DFT results

With r2SCAN meta-GGA, we obtain for Zr4PdAs (P4/mcc) an As 4p electron count per atom (filled states) of 3.6 and a barycentre of the filled part of the As 4p band referenced to the Fermi energy of -4.21 eV.
Calculations on cubic PbZrO₃ (Pm3̄m) with r2SCAN+SOC yield a valence-band spin splitting of 0.00 meV, a valence-band spin-splitting coefficient α of 0.00 eV Å, a CB spin splitting of 0.00 meV and a conduction-band spin-splitting coefficient α of 0.00 eV Å.
As measured, C6H22B10Ge2 (P2/c) has a volume of 9.99 Å³/atom (298 K, diffraction). With r2SCAN+rVV10, we obtain for C₆H₂₂B₁₀Ge₂ (P2/c) a volume per atom of 9.0 Å³/atom.
With r2SCAN meta-GGA, we obtain for Hf₆MnCo₅ (Cmmm) a volume per atom of 15.8 Å³/atom.